WS1.485Te0.515 (space group R3m), random alloy
functional: r2SCAN+rVV10
volume: 20.7 Å³/atom

Ta0.733W0.267B (space group Cmcm), random alloy
functional: r²SCAN
volume: 11.0 Å³/atom

C<sub>3</sub>Cr<sub>2</sub>Sm<sub>2</sub> (space group C2/m)
functional: r²SCAN
volume: 14.1 Å³/atom

Sr2Ru3O10 (space group P-1)
functional: r²SCAN
volume: 12.3 Å³/atom

GeS<sub>2</sub> (space group P4<sub>2</sub>/nmc)
functional: r2SCAN+rVV10
volume: 22.2 Å³/atom
experimental value: GeS2 (I-42d): volume 22.88 Å³/atom (diffraction)

CdSi<sub>0.65</sub>Sn<sub>0.35</sub>As<sub>2</sub> (space group I-42d), substitutionally disordered alloy
functional: r2SCAN+rVV10
volume: 25.1 Å³/atom

In<sub>0.889</sub>Ga<sub>0.111</sub>Sb (space group F-43m), substitutionally disordered alloy
functional: r2SCAN+rVV10
volume: 33.9 Å³/atom

Sc<sub>2</sub>Te<sub>1.125</sub>Se<sub>1.875</sub> (space group Fddd), substitutionally disordered alloy
functional: r2SCAN+rVV10
volume: 26.0 Å³/atom

BaO<sub>7</sub>Si<sub>2</sub>Zn<sub>2</sub> (space group Cmcm)
functional: r²SCAN
volume: 14.0 Å³/atom
experimental value: BaO7Si2Zn2 (Cmc21): volume 13.93 Å³/atom (diffraction)

Ca<sub>4</sub>Bi<sub>0.467</sub>Sb<sub>1.533</sub>O (space group I4/mmm), substitutionally disordered alloy
functional: r2SCAN+rVV10
volume: 25.4 Å³/atom

NbSiTe (space group P4/nmm)
functional: r2SCAN+rVV10
volume: 21.0 Å³/atom

Sc<sub>0.75</sub>Y<sub>0.25</sub>VO<sub>4</sub> (space group I4<sub>1</sub>/a), substitutionally disordered alloy
functional: r²SCAN
volume: 10.8 Å³/atom

Cu<sub>3</sub>O<sub>4</sub>Y (space group Pm-3n)
functional: r²SCAN
volume: 10.9 Å³/atom

W<sub>0.381</sub>Hf<sub>0.619</sub>Se<sub>2</sub> (space group P-3m1), substitutionally disordered alloy
functional: r2SCAN+rVV10
volume: 23.6 Å³/atom

Fe<sub>0.25</sub>Zn<sub>0.75</sub>Cr<sub>2</sub>O<sub>4</sub> (space group Fd-3m), substitutionally disordered alloy
functional: r2SCAN+U
volume: 10.4 Å³/atom

Zr<sub>2</sub>Se<sub>0.5</sub>S<sub>0.5</sub> (space group Pnnm), substitutionally disordered alloy
functional: r²SCAN
volume: 19.5 Å³/atom

MnRhSe<sub>2</sub> (space group Pmm2)
functional: r2SCAN+rVV10
volume: 20.6 Å³/atom

ZrAl8C7 (space group R-3m)
functional: r²SCAN
volume: 11.7 Å³/atom

MnSbTe4 (space group C2/m)
functional: r2SCAN+rVV10
volume: 29.0 Å³/atom

Ge<sub>0.373</sub>Si<sub>0.627</sub> (space group Fd-3m), substitutionally disordered alloy
functional: r²SCAN
volume: 21.0 Å³/atom

Sn<sub>0.067</sub>Si<sub>0.933</sub> (space group Fd-3m), substitutionally disordered alloy
functional: r²SCAN
volume: 21.0 Å³/atom

Ni<sub>0.5</sub>Ta<sub>0.5</sub>B (space group Cmcm), substitutionally disordered alloy
functional: r²SCAN
volume: 9.9 Å³/atom

Y<sub>0.75</sub>Zr<sub>0.25</sub>IrSi (space group Pnma), substitutionally disordered alloy
functional: r²SCAN
volume: 17.4 Å³/atom

Y<sub>0.733</sub>La<sub>0.267</sub>Ir<sub>3</sub>B<sub>2</sub> (space group P6/mmm), substitutionally disordered alloy
functional: r²SCAN
volume: 13.5 Å³/atom